Calculated properties

At the r2SCAN+rVV10 level, the Al2Au6Cu(131) surface (Fmmm) (remark: perhaps lowered by a distortion) shows a γ_surf of 1.30 J/m².
According to the RPA on two polymorphs (on r2SCAN's orbitals), andalusite-type Al2GeO5 has an energy above the other polymorph in the random phase approximation of 21 meV/atom.
According to r2SCAN+rVV10, the Cd3Te2S(01-14) surface (P3m1) has a γ_surf of 0.37 J/m².
At the r2SCAN meta-GGA level, the (111) surface of Pd5InP (P4/mmm) shows a γ_surf of 1.48 J/m².
At the r2SCAN+rVV10 level, CuCa2O2Cl2 (I4/mmm) shows a modulus of rigidity of 42 GPa and a Young's modulus of 106 GPa.
At the r2SCAN meta-GGA level, MnAl3 (Cmcm) shows a magnetization M of 0.00 μB/atom.
At the r2SCAN meta-GGA level, Fe13Pt3 (Pm-3m) shows a volume of 12.7 Å3/atom.
At the r2SCAN+rVV10 level, HfAgRbTe3 (P21/m) shows a volume of 31.9 Å3/atom. Measurements on HfAgRbTe3 (P21/m) find a volume of 31.51 Å³/atom (diffraction).
According to HSE06 hybrid DFT, ScBi3O6 (R-3) has a static dielectric constant κ of 29.3.
At the r2SCAN meta-GGA level, the Ruddlesden-Popper Mo2Sr3O7(101) surface (I4/mmm) shows a γ_surf of 1.22 J/m².
At the RPBE level, the FeB-type HfSi(210) surface shows a RPBE ΔE_ads(*H) of -0.05 eV, a RPBE ΔE_ads(*Cl) of -1.49 eV and a hydrogen adsorption energy minus chlorine adsorption energy calculated with the RPBE functional of 1.44 eV.
According to G₀W₀@r2SCAN, Be2MgTe3 (Cc) has a computed E_g^QP (G₀W₀) of 3.34 eV.
According to a search for surface states (r2SCAN), SrNb2O6 (P21/c) has a surface band gap (semilocal DFT) of 3.09 eV.
At the band alignment in G0W0 (on r2SCAN's bands) level, the InCdSbTe(100) surface (Pmm2) shows a G0W0 ionization potential of 5.43 eV and a G0W0 electron affinity of the most stable surface of 4.82 eV.
At the r2SCAN meta-GGA level, layered NbLiO2 shows an enthalpy of formation of -2.62 eV/atom.
At the G₀W₀@r2SCAN, with the vacuum from r2SCAN level, the (110) surface of Sm3GaO6 (Cmc21) (remark: 4f levels left out) shows an electron affinity from one-shot GW of 0.72 eV and an ionisation energy of the most stable surface (G₀W₀) of 6.56 eV.
According to r2SCAN meta-GGA, the AlPd2Mg(110) surface (P4/mmm) has an E_vac − E_F of 4.42 eV.
According to r2SCAN+rVV10, InMgAgSe3 (Cm) has a crystal density of 4.94 g/cm³, a formation energy with respect to competing phases of 24 meV/atom and a cohesive energy (E_coh) of 3.41 eV/atom.
At the an estimate of Ce³⁺'s light (r2SCAN+U ΔSCF and a learned potential's force constants) level, Li4Sr3Si2N6 (C2/m) shows an estimated Stokes shift of the Ce³⁺ emission of 0.22 eV and an estimated spectral width of each of the two luminescence bands of trivalent cerium at 300 K of 196 meV.
At the r2SCAN+rVV10 level, MoSb2Se (P21/c) shows an enthalpy of formation of -0.31 eV/atom.
At the r2SCAN meta-GGA level, ZnAu11Ba (C2/m) shows a crystal density of 15.56 g/cm³, a formation energy with respect to competing phases of 13 meV/atom, a cohesive energy (E_coh) of 3.40 eV/atom and an electronic DOS g(E_F) of 0.29 per eV per atom.
According to an optimally tuned hybrid (PBE-based), Zn3HgMg8Te12 (P1) has a tuned SR EXX fraction of 37.5 % and a Wannier function spread (tuning orbital) of 3.04 Å².
At the r2SCAN meta-GGA level, Cu2HfSn (P63/mmc) shows a r.m.s. velocity on the Fermi surface of 5.42 10⁵ m/s, an ω_p (E ∥ a) of 3.02 eV, a Drude plasma frequency for E ∥ b of 3.02 eV and a plasma frequency along the c axis of 2.91 eV.
At the r2SCAN meta-GGA level, Ni6O7 (P-1) shows a modulus of rigidity of 89 GPa and a Young's modulus of 229 GPa.
At the r2SCAN+U level, Fe6Ti4O15 (P-1) (remark: the magnetic order is undecided) shows a magnetization M of 0.64 μB/atom.
At the r2SCAN meta-GGA level, the (13-1) surface of Cd15Be8TaO24 (P1) shows a γ_surf of 0.76 J/m².
At the r2SCAN meta-GGA level, the Hf5Ge4(010) surface (Pnma) shows an E_vac − E_F of 4.91 eV.
According to r2SCAN meta-GGA, the PrOS(100) surface (Cmce) (remark: may be polar) has a γ_surf of 1.82 J/m².
According to r2SCAN meta-GGA, SmCu2Al (P63/mmc) has a modulus of rigidity of 29 GPa and a Young's modulus of 77 GPa.
According to DFT (PBEsol), GaFe3Si2 (P6/mmm) has a max. atomic moment of 1.46 Bohr magnetons, a saturation magnetic polarisation J_s of 0.00 T, a magnitude of the spin polarisation P at the Fermi energy of 0.00 % and a FM stabilisation energy against the most favourable competing order of -18 meV per magnetic atom.
At the RPBE level, the NiFe2B(101) surface (Pnma) shows a RPBE ΔE_ads(*H) of -0.70 eV, a RPBE ΔE_ads(*S) of -2.30 eV and a hydrogen adsorption energy minus sulfur adsorption energy calculated with the RPBE functional of 1.60 eV.
At the r2SCAN, Reuss's bound at 300 K level, HfIrGe (Pnma) shows a r2SCAN Reuss-averaged bulk modulus at 300 K of 202.3 GPa.